When Hf₃NbC₄ (P4/mmm) (cell parameters taken from Hf₃ZrC₄) is calculated with r2SCAN meta-GGA, the calculated band gap is 0.00 eV.
We ran SevenNet-0 (machine-learned potential) on VRh (Cmmm) (under biaxial strain of +3% in the (100) plane) and found that its volume is 14.0 Å³/atom. When unstrained VRh (P4/mmm) is measured, the volume is 13.58 Å³/atom (diffraction).
When CuGaC₄N₄ (P4̄3m) (ε_[111] = +1.5%, uniaxial) is calculated with DD-RSH-CAM, the calculated smallest direct gap is 7.458 eV.
We ran HSE12 on SrPd₂SiAs (I4mm) (cell parameters taken from SrPd₂SiP) (remark: without LO-TO splitting) and found that its highest zone-center phonon is 363 cm-1.
We ran r2SCAN meta-GGA on K₄H₃F (I4/mmm) (at 1.5 GPa) and found that its static dielectric constant is 6.0.
When Mn5S4Se (Cm) (on the lattice of Cd5S4Se) is calculated with r2SCAN meta-GGA, the lowest optical phonon at the zone centre (negative if imaginary) is 68.24 cm⁻¹.
When Ta3Mo5 (Fmmm) is calculated with EAM (force field), the lowest optical phonon at the zone centre (negative if imaginary) is 88.22 cm⁻¹.
We ran DFT (PBEsol) on Rh₂ZnAl (P4/mmm) and found that its bulk modulus is 207 GPa.
When Ti2WAl5 (Pmmm) is calculated with HSE06 hybrid DFT, the lowest optical phonon at the zone centre (negative if imaginary) is 143.4 cm⁻¹.
We ran r2SCAN meta-GGA on CsSrInBr₆ (P312) (remark: without LO-TO splitting) and found that its highest zone-center phonon is 180 cm-1.
We ran TM on ScMn₃Pb₂ (P3̄m1) (remark: not the ground state) and found that its density of states within about 0.4 eV of the Fermi level is 0.760 states/eV per atom, its spin polarisation near the Fermi level is -5.06 % and its largest spin moment on one atom is 2.560 μB.
We ran vdW-DF3-opt2 on WCoCu (Imm2) and found that its density of states within about 0.2 eV of the Fermi level is 0.632 states/eV per atom and its mean Fermi velocity is 3.818 10⁵ m/s.
When TaNb₃AsP₃ (Cm) is calculated with r2SCAN meta-GGA, the formation energy is -1.00 eV/atom.
When Al2Se3 (Cc) (+2% biaxial strain in the (001) plane) is calculated with PET-MAD-S 1.6 (machine-learned potential), the volume is 26.2 Å³/atom. In experiments on unstrained Al2Se3 (Cc), the volume is 24.63 Å³/atom (diffraction).
We ran HSE06 hybrid DFT on Cd₃Hg₂S₄Te (Imm2) (+3% biaxial (100) strain at constant perpendicular cell length) and found that its calculated band gap is 0.43 eV.
We ran HISS on Rb2PbCd2Te4 (C2/m) and found that its calculated band gap is 2.04 eV.